Formula; Symmetry; System; Theory; Remark; Result; expt.
TiGeN2O; Cc; (010) surface plane, 6.0 Å film; AM05; -; electron affinity 3.15 eV; -
CoNi3Cu2; P3m1; (11-20) surface, 6.2 Å film; HISS; -; work function 4.21 eV; -
Ta2Mo; C2/m; (100) surface plane, 16.0 Å film; PBEsol; -; work function 4.01 eV; -
RhCoNiAl; I-4m2; neutral Ni vacancy, 32-atom cell; r2SCAN+rVV10; -; "density of states within about 0.4 eV of the Fermi level 0.695 states/eV per atom; spin polarisation near the Fermi level -51.83 %; largest spin moment on one atom 1.855 μB"; -
HfZrTi2Ni4Si4; Cm; -; r2SCAN; doubtful: two programs disagree under PBEsol; mean distance from Hf to its 12 nearest neighbours 2.942 Å; -
Nb2Cu; P4/nmm; (100) surface, 8.1 Å film; PBEsol; -; computed band gap 0.00 eV; -
Mn2Ga5; P4/mbm; (100) surface, 4.3 Å film; r2SCAN; -; "density of states within about 0.2 eV of the Fermi level 0.511 states/eV per atom; largest spin moment on one atom 3.838 μB"; -
Sr2IrGe; Amm2; -; r2SCAN; -; volume 28.1 Å³/atom; -
Ba3In3Ga2; P6_3/mmc; -; r2SCAN+SOC; -; density of states within about 0.4 eV of the Fermi level 0.475 states/eV per atom; -
Li2NiO3; C2/m; (010) surface plane, 12.6 Å film; HSE06; -; largest spin moment on one atom 1.030 μB; -
PtNiGe; P4/nmm; -; v2-sregTM; -; density of states within about 0.4 eV of the Fermi level 0.223 states/eV per atom; -
Sn3Ge4C; P3m1; (11-20) surface plane, 10.1 Å film; WC; -; work function 4.52 eV; -
ordered In0.125Ga0.875As; Pm; neutral arsenic vacancy (site 8 of 8), 32-atom cell, from the pure elements; PET-MAD-S 1.6+D3(BJ) (machine-learned potential); -; formation energy 3.78 eV; -
BaCaSb; P4/nmm; -; r2SCAN; -; "lattice constant a 4.995 Å; lattice constant c 8.959 Å"; -
Hf3Rh2NiGa3; P-62m; (10-10) surface, 12.3 Å film; PBEsol; -; work function 4.08 eV; -
cadmium(II) selenide; Fm-3m; substitutional lutetium impurity at the cadmium site, 1 in 16; BEEF-vdW; -; substitution energy -3.44 eV; -
FePd2Cu; P4/mmm; -; r2SCAN; -; "density of states within about 0.2 eV of the Fermi level 0.598 states/eV per atom; mean Fermi velocity 4.705 10⁵ m/s; spin polarisation near the Fermi level -58.62 %; largest spin moment on one atom 3.373 μB"; -
NaOsO3; Pnma; (100) surface plane, 10.7 Å film; HSEsol+SOC; doubtful: it includes the strain energy of another functional's geometry; surface energy 1.36 J/m2; -
RbCu4Se3; P4/mmm; substitutional gold impurity at the copper site, 1 in 16; LDA; doubtful: it includes the strain energy of another functional's geometry; substitution energy 0.72 eV; -
Ba2AgAuSb2; P-6m2; substitutional tin impurity at the antimony site (next to 3 Ag), 1 in 8; HSEsol; -; density of states within about 0.4 eV of the Fermi level 0.175 states/eV per atom; -
CaZn2Sb2; P-3m1; -; r2SCAN; -; volume 25.6 Å³/atom; volume 25.50 Å³/atom (diffraction)
ZrSn2S2Se4; C2/m; -; r2SCAN+D3(BJ); -; formation energy -0.83 eV/atom; -
Ge2SiC; R3m; substitutional sulfur impurity at the carbon site, 25% S; AM05; -; density of states within about 0.4 eV of the Fermi level 0.190 states/eV per atom; -
Ir3RhSn2; Pmn2_1; -; PBEsol; -; "density of states within about 0.4 eV of the Fermi level 0.605 states/eV per atom; shear modulus (Hill average) 82.34 GPa; Young's modulus (Hill average) 221.3 GPa; energy of mixing from Rh2Sn and Ir2Sn in the Pnma structure 3.841 meV/atom; Poisson's ratio (Hill average) 0.344; longitudinal speed of sound in a polycrystal 4.635 km/s"; -
trinickel boride; I-4; (100) surface plane, 8.3 Å film; PBEsol; -; surface energy 2.63 J/m2; -
Y3C; -; thin film exposing the (11-20) face, about 7 Å thick, with Lu for the outermost Y; PBEsol; -; work function 2.98 eV; -
Ca5RhPd4; P4/mmm; -; r2SCAN; -; volume 21.0 Å³/atom; -
CsSnFBr2; P2_1/m; (010) surface plane, 6.6 Å film; r2SCAN; doubtful: the cells may differ in a second way, such as a distortion that only some of them made, so their differences needn't come from the stated change; computed band gap 3.72 eV; -
HfPt2S3Se3; Cm; nanosheet, 2 layers; r2SCAN+D3(BJ); doubtful; electron affinity 5.08 eV; -
HfZrCu6; R-3; -; r2SCAN; -; formation energy -0.10 eV/atom; -
KNa2P; Pmmn; -; r2SCAN+rVV10; doubtful; hole mass (harmonic mean over directions) 0.465 m_e; -
marrite (AgPbAsS3); -; -; HSE06; -; shortest distance between two atoms 2.249 Å; -